First-principles data

When ZnS (P63mc) is measured, the band gap is 3.91 eV (2H, 2 K, gap at Gamma). Calculations on wurtzite ZnS [P63mc] with HSE06@PBE yield a calculated E$_g$^dir of 3.466 eV. With PBE+D3(BJ), we obtain for a two-dimensional (2D) nanosheet of Ti$_2$N$_2$ClBr [Pmm2, no. 25] (1L nanosheet) a calculated E$_g$^dir of 0.597 eV. As measured, SrS (Fm-3m) has a smallest direct gap of 4.83 eV (NaCl structure, 2 K, at X). Calculations on rock-salt SrS [Fm-3m] with PBE yield a calculated E$_g$^dir of 3.011 eV. With optB88-vdW, we obtain for the (11-20) surface of Ga2NP [R3m] (7.1 Å film) a calculated E$_g$^dir of 0.965 eV. With HSE06@PBE, we obtain for a (010)-oriented surface of Sr$_3$P$_4$ [Fdd2, no. 43] (8.6 Å thick layer) a calculated E$_g$^dir of 1.727 eV. When Tl3AsSe3 (R3m) is measured, the band gap is 1.3 eV. Calculations on Tl$_3$AsSe$_3$ [R3m, no. 160] with GLLB-SC yield a calculated E$_g$^dir of 1.006 eV. With LDA, we obtain for the (010) surface of In2Al2PAs3 [Cm] (10.3 Å film) a calculated E$_g$^dir of 1.193 eV. In experiments on bulk BaS (phase not stated), the smallest direct gap is 3.94 eV (2 K, at X). With PBE, we obtain for a (11$\bar{2}$0)-oriented surface of BaS [P6$_3$/mmc, no. 194] (6.6 Å thick layer) a calculated E$_g$^dir of 1.544 eV. With PBE0@PBE, we obtain for a two-dimensional (2D) nanosheet of Sb$_2$Te$_3$ [Pnma, no. 62] (2 monolayers) a calculated E$_g$^dir of 1.549 eV. Calculations on a (100)-oriented surface of SbVTe$_4$ [Pmn2$_1$, no. 31] (3.6 Å thick layer) with PBE yield a calculated E$_g$^dir of 0.608 eV. With PBEsol, we obtain for a (110) film of NaLaO2 (about 8 Å thick) a calculated E$_g$^dir of 1.793 eV. When MgGeO3 (Pbca) is measured, the optical gap is 5.68 eV (polycrystal, 295 K, diffuse reflectance). Calculations on ilmenite-type MgGeO3 [R-3] with LDA yield a calculated E$_g$^dir of 3.948 eV. With PBE+D4, we obtain for the (010) surface of InAl4P3As2 [Cm] (8.0 Å film) a calculated E$_g$^dir of 1.523 eV. Calculations on the (11-20) surface of Ca4Sb2Se [P-6m2] (7.4 Å film) with HSE06 yield a calculated E$_g$^dir of 1.214 eV. Calculations on AlNa$_3$GeSe [Ima2, no. 46] with HSE06@PBE yield a calculated E$_g$^dir of 1.235 eV. Experimentally, SiO2 (P42/mnm) has an optical gap of 8.75 eV (single crystal, 290 K, optical absorption threshold). With LDA, we obtain for quartz (SiO$_2$) [P3$_1$21, no. 152] a calculated E$_g$^dir of 6.032 eV. With HSE06, we obtain for a (100)-oriented surface of AlIn$_2$P$_2$As [Imm2, no. 44] (8.3 Å thick layer) a calculated E$_g$^dir of 2.217 eV. Experiment gives In0.4Ga0.6P (alloy, F-43m) a band gap of 1.85 eV (approximate; 30-35 nm film made by In ion implantation of GaP(111) and annealing). Calculations on a (010)-oriented surface of ordered In$_{0.4}$Ga$_{0.6}$P [Cm, no. 8] (8.0 Å thick layer) with r2SCAN yield a calculated E$_g$^dir of 1.763 eV. Experiment gives bulk Cu2CdGeSe4 (α, stannite type, I-42m) a band gap of 1.2 eV. With PBEsol, we obtain for the (100) surface of stannite Cu2CdGeSe4 [I-42m] (14.3 Å film) a calculated E$_g$^dir of 0.653 eV. With HSE06, we obtain for Mg5S3Te2 [I-4m2] a calculated E$_g$^dir of 2.857 eV. In the lab, bulk MgO (rocksalt, Fm-3m) shows a band gap of 7.77 eV (300 K). With LAK, we obtain for a (10$\bar{1}$0)-oriented surface of wurtzite MgO (5.7 Å thick layer) a calculated E$_g$^dir of 3.501 eV. Calculations on Ta$_2$CaO$_6$ [P4$_2$/mnm, no. 136] with HSE06 yield a calculated E$_g$^dir of 3.984 eV. With AM05, we obtain for a (11$\bar{2}$0)-oriented surface of GaIn$_2$Sb$_3$ [P3m1, no. 156] (9.0 Å thick layer) a calculated E$_g$^dir of 0.968 eV. Experimentally, bulk LiCl (NaCl structure, Fm-3m) has a band gap of 9.3 eV. Calculations on the (11-20) surface of LiCl [P63mc] (5.9 Å film) with r²SCAN+D4 yield a calculated E$_g$^dir of 6.601 eV. With HSE06@PBE, we obtain for the (11-20) surface of Pb2TeS [R-3m] (8.9 Å film) a calculated E$_g$^dir of 1.787 eV. With PBE+D3, we obtain for a two-dimensional (2D) nanosheet of InCuP$_2$Se$_6$ [P$\bar{3}$1c, no. 163] (1L nanosheet) a calculated E$_g$^dir of 0.606 eV. With HSE06, we obtain for a (100)-oriented surface of ZnHg$_2$TeS$_2$ [Imm2, no. 44] (8.6 Å thick layer) a calculated E$_g$^dir of 2.035 eV. Measurements on ZnO (P63mc) find a band gap of 3.3 eV (298 K). With HSE06@PBE, we obtain for rock-salt ZnO [Fm$\bar{3}$m, no. 225] a calculated E$_g$^dir of 3.802 eV. Experiment gives GaSe (P63/mmc) a smallest direct gap of 1.97 eV (powder, diffuse reflectance). With LDA, we obtain for beta-GaSe [P6$_3$/mmc, no. 194] a calculated E$_g$^dir of 0.625 eV. When bulk Ta2O5 (Amm2) is measured, the band gap is 4.0 eV (powder, diffuse reflectance). With PBE, we obtain for a (010)-oriented surface of Ta$_2$O$_5$ [Pmmn, no. 59] (19.7 Å thick layer) a calculated E$_g$^dir of 2.047 eV. In the lab, Si (Fd-3m) shows a smallest direct gap of 3.3 eV (diamond, 300 K). With HSE06, we obtain for Si-I a calculated E$_g$^dir of 3.349 eV. With PBE0@PBE, we obtain for a (110)-oriented surface of SiCO$_4$ [C222$_1$, no. 20] (4.4 Å thick layer) a calculated E$_g$^dir of 9.232 eV.